compound & space group & system & functional & remark & calculated band gap [eV] & experiment \\
\hline
NaSe₂Tl & R3̄m, rhombohedral & - & HSE06 & - & 0.76 & - \\
Ba₅P₄ & Cmce, orthorhombic & ε_biax = +1.5% in the (001) plane & vdW-DF2 & - & 0.86 & - \\
Ag₄Ru & R3̄m, rhombohedral & - & PBEsol+SOC & - & 0.00 & - \\
C₄HfNb₂V & I4/mmm, tetragonal & - & TM & - & 0.00 & - \\
MnNi & P-6m2 & - & PBEsol+DMFT & not the ground state & 0.00 & MnNi (L1_0, P4/mmm): band gap 0 eV (a metal, no gap) \\
NbIr & P4/mmm & +1.6% biaxial strain in the (110) plane, other dimensions held & HSE06 & - & 0.00 & unstrained NbIr (phase not stated): band gap 0 eV (a metal, no gap) \\
BrCl₃Fr₆H₂ & Cm, monoclinic & ε_biax = -1.5% in the (100) plane & HISS & - & 3.97 & - \\
CSiTaTi & Pmm2, orthorhombic & in the TiVCSi lattice & HSE06 & - & 0.00 & - \\
Co₂CuHf & P4/mmm, tetragonal & in the HfRh₂Cu lattice & HSE06 & - & 0.00 & - \\
h-BN & P63/mmc & +4.5% shear strain between [11-20] and [1-100] & GLLB-SC & - & 6.96 & unstrained BN (hexagonal, P63/mmc): band gap 6.0 eV \\
ordered Ba₀.₂₅Sr₀.₇₅O & Pm3̄m, cubic & external pressure of 4 GPa & N12-SX & - & 3.90 & - \\
MoSnW & I4/mmm, tetragonal & ε_biax = +0.5% in the (001) plane & HSE06 & - & 0.00 & - \\
HgCN2 & R-3m & - & HSE06 & - & 1.78 & - \\
La3YTeSe3At4 & Cm & - & rVV10 & - & 1.81 & - \\
Mg2Cd3Se5 & I-4m2 & +1% biaxial strain in the (001) plane & DD-r2SCANH & - & 2.80 & - \\
Ag₂LaPt₂ & Fmmm, orthorhombic & - & HSE06 & - & 0.00 & - \\
scheelite-type strontium molybdate & - & +4.5% biaxial strain parallel to (100), zero out-of-plane strain & HSE06 & - & 5.22 & - \\
CdMoN₂ & P6₃/mmc, hexagonal & - & PBEsol+DMFT & - & 0.00 & - \\
AsIn₂N & P4̄m2, tetragonal & ε_biax = -0.8% in the (001) plane & r2SCAN & - & 0.00 & - \\
titania (TiO₂) & C2/m, monoclinic & - & HSE06 & - & 3.93 & TiO2 (phase not stated): band gap 3.0 eV (298 K) \\
ordered Zn₀.₅Cd₀.₅O & P4/mmm, tetragonal & - & HSE06 & - & 0.91 & - \\
Ge2BiSbSe5 & Cm & +1% uniaxial strain along [100], other dimensions held & evGW@r2SCAN & - & 0.36 & - \\
Ca2CuO3 & Immm & -1% biaxial strain in the (100) plane & HSE06 & - & 0.00 & unstrained Ca2CuO3 (Immm): band gap 1.7 eV (electron spectroscopy) \\
CaIrSn & P4/nmm, tetragonal & +3% biaxial strain parallel to (001), zero out-of-plane strain & HSE06 & - & 0.00 & - \\